Computed values

WSiC$_2$(11$\bar{2}$0) slab (P3m1), thickness t = 6.2 Å
functional: optB86b-vdW
VBM depth below vacuum: 4.78 eV

Lu$_4$S$_5$O(100) slab (C2), thickness t = 14.7 Å
functional: PET-MAD-S 1.6 (machine-learned potential)
surface energy γ: 0.74 J/m²

Mg3ZnO4 (R-3m)
functional: PBE
lattice constant a: 3.019 Å
lattice parameter c: 59.20 Å

B$_2$NP (P3m1), neutral antisite P on the B sublattice (PB) (4-fold site), 36-atom simulation cell, with respect to the elemental phases
functional: PBEsol
remark: doubtful: it includes the strain energy of another functional's geometry
ΔE$_f$: 5.20 eV

MgSiO$_3$ (magnesium metasilicate), (001) film, thickness ~7 Å, S replacing the outermost O atoms
functional: vdW-DF-C09
VBM depth below vacuum: 5.97 eV

MgS (magnesium sulfide), (001) film, thickness ~10 Å, Cd replacing the outermost Mg atoms
functional: PBE
electron affinity (EA): 4.44 eV

NbTaCN(11$\bar{2}$0) slab (R3m), thickness t = 9.5 Å
functional: PBE
E$_{vac}$ − E$_F$: 3.85 eV

YNbO$_4$ (yttrium niobate) (P2$_1$/c)
functional: PBE
lattice constant a: 5.877 Å
b-axis lattice constant: 5.000 Å
lattice parameter c: 5.826 Å
density ρ: 5.099 g/cc
average nearest-neighbour interatomic distance: 2.020 Å
β angle of the conventional unit cell: 110.8 deg
measured: YNbO4 (C2/c): density = 5.52 g/cm³

InN (F-43m)
functional: HSE06+D3(BJ)
calculated energy gap: 0.53 eV
measured: band gap = 0.61 eV (zincblende, direct)

CaRuO3 (I4/mcm)
functional: PBEsol
formation enthalpy: -1.86 eV per atom

GaInP$_2$ (Pmn2$_1$), neutral P vacancy (VP) (next to 1 Ga and 3 In), biaxially strained by -2.25% in the (001) plane, cell of 32 atoms
functional: PBE
average outward movement of the atoms coordinating the defect site: -0.230 Å
maximum atomic displacement in the host lattice: 0.467 Å

YInO3 (C2/m)
functional: PBE
density ρ: 5.752 g/cc
average nearest-neighbour interatomic distance: 2.157 Å
lattice constant a: 12.29 Å
b-axis lattice constant: 3.402 Å
lattice parameter c: 7.225 Å
β angle of the conventional unit cell: 105.8 deg

NbTiGe$_4$ (F222)
functional: SevenNet-0 (machine-learned potential)
bulk modulus K: 130 GPa

Pb3GeTeSe3 (Cm), Cl substituting for Se (6-fold site), 16.7% Cl
functional: PBE
remark: doubtful
lattice constant a: 8.997 Å
b-axis lattice constant: 8.966 Å

Nb2CN (P4/mmm), (110) surface, 8.8 Å film
functional: PBE
remark: doubtful: it includes the strain energy of another functional's geometry
surface energy γ: 1.23 J/m²

Pt$_4$S$_3$Se$_5$ (P3m1)
functional: PBE+D3(BJ)
lattice constant a: 3.700 Å
lattice parameter c: 18.95 Å

CdMg$_3$F$_8$ (P2/m), neutral F vacancy (VF) (site 4 of 4), calculated in a cell of 24 atoms
functional: r²SCAN
remark: doubtful
net spin magnetisation per cell: 0.124 μ_B
maximum local spin moment: 0.024 μ_B

MoWTe$_4$ (Pmn2$_1$), sheet, number of layers: 1
functional: r²SCAN+rVV10
E$_{vac}$ − E$_F$: 4.66 eV

1T-tantalum disulfide
functional: LDA
remark: doubtful: it includes the strain energy of another functional's geometry
formation enthalpy: -1.21 eV per atom
measured: TaS2 (P63/mmc): formation enthalpy = -354 kJ/mol (powder, Kubaschewski's thermochemical tables)

GeSiO4 (C2221), Al substituting for Ge, 1 in 4
functional: PET-OMat-S (machine-learned potential)
substitution energy E$_{sub}$: -1.31 eV

GeSb$_2$Se$_2$Te$_2$ (R3m), sheet, number of layers: 1
functional: HSE06
calculated direct band gap: 0.743 eV

IrO2 (P42/mnm), (001) surface, 4.7 Å film
functional: WC
mean density of states in a window of roughly ±0.2 eV centred on E$_F$: 1.054 states/eV per atom

CaSiO$_3$ (calcium metasilicate) (R$\bar{3}$c)
functional: MACE-MPA-0 (machine-learned potential)
volume: 14.1 Å³ per atom
measured: CaSiO3 (P-1): volume = 13.36 Å³/atom (diffraction)

CuPt-ordered GaInSb$_2$(11$\bar{2}$0) slab (R3m), thickness t = 4.4 Å
functional: LDA
average nearest-neighbour interatomic distance: 2.633 Å
slab thickness d between the centres of the outermost atoms: 3.009 Å
smallest interatomic separation: 2.581 Å